First-principles data

compound, symmetry, case, method, remark, result, measured
Pt3Se2Te4, "C2/m, monoclinic", C2/m order with 50% unlike pairs, MACE-MPA-0 (machine-learned potential), doubtful: it includes the strain energy of another functional's geometry, formation energy per atom -0.40 eV/atom, -
FeMnPt6, "P4/mmm, tetragonal", -, CHGNet 0.3.0 (machine-learned potential), -, V/N 15.0 Å^3/atom, -
BiCuPdSn, "P3m1, trigonal", on the lattice of AuCuSnBi, WC, -, average DOS within approximately ±0.2 eV of the Fermi level 0.431 states/eV per atom, -
NV, "P63/mmc, hexagonal", -2% biaxial strain in the (0001) plane, GFN1-xTB (tight binding), -, V/N 7.5 Å^3/atom, "unstrained NV (Fm-3m): volume = 8.82 Å³/atom (293 K, diffraction)"
Cd3MgSe3Te, "P3m1, trigonal", +1% uniaxial strain along [11-20], RPBE, -, theoretical minimum direct band gap 0.857 eV, -
B2NP, "Cmm2, orthorhombic", at 3 GPa, PBE+D3(BJ), -, V/N 11.6 Å^3/atom, -
GaAl3N4, Cm, -, LDA, -, harmonic average of the effective mass of holes over crystal directions 0.702 m_0, -
ordered Si0.5Sn0.5, "Cm, monoclinic", +3% shear strain between [100] and [010], PBEsol, -, energy relative to the unstrained structure 2.300 meV per atom; σ_shear 0.931 GPa, -
Mg3Ti2O7, Cmc21, "+2.4% biaxial strain in the (001) plane, other dimensions held", PBEsol, -, theoretical energy band gap 2.96 eV, -
PbSeTeZn, "R3m, rhombohedral", -, PET-MAD-S 1.6 (machine-learned potential), without LO-TO splitting, highest optical phonon frequency at Γ 178 cm⁻¹, -
Mo3ReS5Se3, "P3m1, trigonal", -1.6% biaxial strain in the (0001) plane, PBE+D3(BJ), -, V/N 17.7 Å^3/atom, -
CuSbSe2, "P21/m, monoclinic", -, rev-vdW-DF2, doubtful: it includes the strain energy of another functional's geometry, formation energy per atom -0.16 eV/atom, "CuSbSe2 (Pnma): formation enthalpy = -98.5 kJ/mol (298 K, EMF)"